According to RPBE, AgLiH2O2 (space group Pm) (at 12 GPa) has a volume of 9.1 Å³/atom.

At the SevenNet-0 (machine-learned potential) level, Sc3InN4 (space group Cmmm, no. 65) (-1% uniaxial strain along [001]) shows a volume of 11.7 Å³/atom.

At the DFT (r2SCAN) level, Na2BiSbO6 (space group R3, no. 146) (+0.5% biaxial strain in the (0001) plane) shows a volume of 13.7 Å³/atom.

According to DFT (PBEsol), Na3Ag3O2I2 (space group P-4m2, no. 115) (-1% biaxial strain in the (001) plane) has a volume of 19.1 Å³/atom.

According to PET-OMat-S (machine-learned potential), Pb2ZrSnO6 (space group P4mm, no. 99) (-0.75% biaxial strain in the (100) plane) has a volume of 14.5 Å³/atom.

At the BLYP level, LiAg2Al (space group P4/mmm) shows a volume of 17.1 Å³/atom. As measured, LiAg2Al (Fm-3m) has a volume of 15.74 Å³/atom (diffraction).

At the DFT (PBEsol) level, In3Al2P4Sb (space group Cm, no. 8) shows a volume of 24.9 Å³/atom.

According to DFT (PBEsol), Hf3ZrN4 (space group C2/m) (-1.5% uniaxial strain along [010]) has a volume of 11.4 Å³/atom.

At the DFT (PBE) level, fcc gold shows a volume of 17.9 Å³/atom. As measured, it has a volume of 16.96 Å³/atom (diffraction).

At the DFT (r2SCAN) level, PbCdSeTe (space group R3m) shows a volume of 28.7 Å³/atom.

At the SevenNet-0 (machine-learned potential) level, GaTaCGe (space group P3m1, no. 156) (-1% biaxial strain in the (0001) plane) (remark: doubtful: it relaxed to a cell whose proportions differ from the given one's by over 8%) shows a volume of 16.9 Å³/atom.

At the DFT (PBEsol) level, Au6GaAlF12 (space group R-3m) (at 20 GPa) shows a volume of 11.9 Å³/atom.

At the PET-OMat-S+D3(BJ) (machine-learned potential) level, CSi5N8 (space group I-4) shows a volume of 8.9 Å³/atom.

According to MACE-MPA-0 (machine-learned potential), BiScO3 (bismuth scandate) (space group P3m1, no. 156) has a volume of 13.7 Å³/atom. When BiScO3 (C2) is measured, the volume is 13.73 Å³/atom (diffraction).

At the PET-OMAD-S (machine-learned potential) level, CsAu (cesium auride) (space group Pm-3m, no. 221) shows a volume of 36.0 Å³/atom. Experiment gives it a volume of 38.71 Å³/atom (diffraction).

At the SevenNet-l3i5 (machine-learned potential) level, bcc metallic lead shows a volume of 32.0 Å³/atom. As measured, Pb (Fm-3m) has a volume of 30.32 Å³/atom (diffraction).

According to DFT (PBE), Zr2CN (space group P4/mmm, no. 123) (+1.5% biaxial strain in the (100) plane) has a volume of 13.0 Å³/atom.

At the PBE+D3(BJ) level, W3MoS8 (space group Imm2, no. 44) (-3% uniaxial strain along [100]) shows a volume of 17.0 Å³/atom.

At the r2SCAN+rVV10 level, Ba2BiTaO6 (space group P4/mmm, no. 123) shows a volume of 15.7 Å³/atom.

At the DFT (PBEsol) level, Cd6S4SeTe (space group P3m1, no. 156) shows a volume of 26.6 Å³/atom.

At the GFN1-xTB (tight binding) level, Ga6PN5 (space group P31m, no. 157) (+1% biaxial strain in the (0001) plane) shows a volume of 14.6 Å³/atom.

According to PET-MAD-S 1.6 (machine-learned potential), HfSi3C2Ge2 (space group Cmm2, no. 35) has a volume of 16.0 Å³/atom.

At the MACE-MPA-0 (machine-learned potential) level, Hf2ZrMoN4 (space group P4mm, no. 99) (at 2 GPa) shows a volume of 11.5 Å³/atom.

According to PET-OMat-S (machine-learned potential), C14 ScOs2 (+1.5% uniaxial strain along [1-100]) has a volume of 16.9 Å³/atom.